| formula | space group | case | theory | remark | result | measured |
|---|---|---|---|---|---|---|
| Rb$_{2}$TeBr$_{4}$I$_{2}$ | No. 87 | - | DFT (PBEsol) | - | elastic Debye temperature 102.0 K | - |
| ZrTi5Ga2N2 | Amm2 | - | DFT (PBEsol) | - | formation energy -1.16 eV per atom | - |
| Al4CO4 | Cmc21 | +1% uniaxial strain along [010] | r2SCAN+D3(BJ)-ATM | - | static dielectric constant 5.9 | - |
| ZnCdS$_{2}$ | No. 123 | - | HSE06 hybrid DFT | - | volume 18.5 Å³ per atom | - |
| HfSH$_{2}$ | No. 107 | in the HfSeH$_{2}$ lattice | HSE06 hybrid DFT | - | computed smallest direct gap 1.651 eV | - |
| Ca2Pd3Au | R-3m | - | r2SCAN meta-GGA | - | lattice constant a 5.490 Å; lattice constant c 13.35 Å; density 8.528 g/cm³; mean distance to the nearest neighbour 2.890 Å | - |
| Hg$_{2}$Pb$_{2}$AsP$_{2}$Sb | No. 5 | - | r2SCAN meta-GGA | - | density 7.439 g/cm³; mean distance to the nearest neighbour 2.634 Å; lattice constant a 13.96 Å; lattice constant b 6.160 Å; lattice constant c 6.226 Å; β of the conventional cell 116.4 ° | - |
| YZrGe | No. 129 | - | DFT (PBEsol) | - | lowest optical phonon at the zone centre (negative if imaginary) 97.71 cm⁻¹; resistivity from phonons at 300 K (in the basal plane) 44.00 μΩ cm; resistivity from phonons at 300 K (along c) 102.2 μΩ cm; electron-phonon coupling constant λ 0.449; electrons' mean free path at 300 K 3.268 nm | - |
| Rb$_{2}$K$_{2}$BeP$_{2}$ | No. 160 | - | M05 | - | computed band gap 2.72 eV | - |
| antiperovskite Ca$_{3}$SnO | - | +1.5% (111) biaxial strain, out-of-plane dimension fixed | CHGNet 0.3.0 (machine-learned potential) | - | lowest optical phonon at the zone centre (negative if imaginary) -162.8 cm⁻¹ | - |
| Sc$_{2}$PdAl$_{3}$ | No. 166 | - | MACE-MPA-0 (machine-learned potential) | - | bulk modulus 103 GPa | - |
| MnNi$_{5}$ | No. 187 | - | PET-OMat-S (machine-learned potential) | - | shear modulus (Hill average) 80.51 GPa; Young's modulus (Hill average) 212.2 GPa; elastic constant C11 327.9 GPa; elastic constant C12 158.3 GPa; elastic constant C13 106.8 GPa; elastic constant C33 348.2 GPa | - |
| AuCuGa2O4 | P-6m2 | - | LDA+U | doubtful: the gap is so narrow that the bands may be inverted | hole mass (harmonic mean over directions) 0.380 m_e | - |
| monoclinic indium niobate | - | - | PET-OMAD-S (machine-learned potential) | - | mean lattice thermal conductivity at 300 K 8.697 W/(m K); mean lattice thermal conductivity at 300 K with a single isotope of each element 8.702 W/(m K) | - |
| SrSiP | P4/nmm | - | DFT (PBEsol) | - | formation energy -0.57 eV per atom | - |
| TiIr$_{3}$ | No. 221 | in the TiNi$_{3}$ lattice | HSE12s | without LO-TO splitting | highest zone-center phonon frequency 366 cm⁻¹ | - |
| YCu$_{2}$Al$_{3}$ | No. 191 | - | r2SCAN meta-GGA | - | lowest optical phonon at the zone centre (negative if imaginary) 129.5 cm⁻¹ | - |
| BaPdCuGa | No. 160 | (0001) in-plane biaxial strain of +1.5% | r2SCAN+SOC | - | volume 23.9 Å³ per atom | - |
| CuAg3 | Pm-3m | - | rMS-RPBEl | - | volume 15.9 Å³ per atom | - |
| Ge$_{2}$PN$_{3}$ | No. 4 | - | HSEsol | - | computed band gap 1.34 eV | - |
| B2 ruthenium aluminide | No. 221 | -4.5% strain along [111], no Poisson relaxation | DFT (PBEsol) | without LO-TO splitting | highest zone-center phonon frequency 399 cm⁻¹ | - |
| ε-indium monoselenide | No. 187 | - | r2SCAN+D3(BJ) | - | volume 29.6 Å³ per atom | - |
| NiAl | P63/mmc | - | BEEF-vdW | - | volume 14.3 Å³ per atom | NiAl (Pm-3m): volume = 11.96 Å³/atom (diffraction) |
| Sc$_{2}$CuAgSn$_{2}$S$_{6}$ | No. 8 | uniaxial strain ε = +1% along [100] | r2SCAN meta-GGA | - | longest distance from Cu to its first shell of neighbours 2.377 Å; mean transverse strain -0.167 % | - |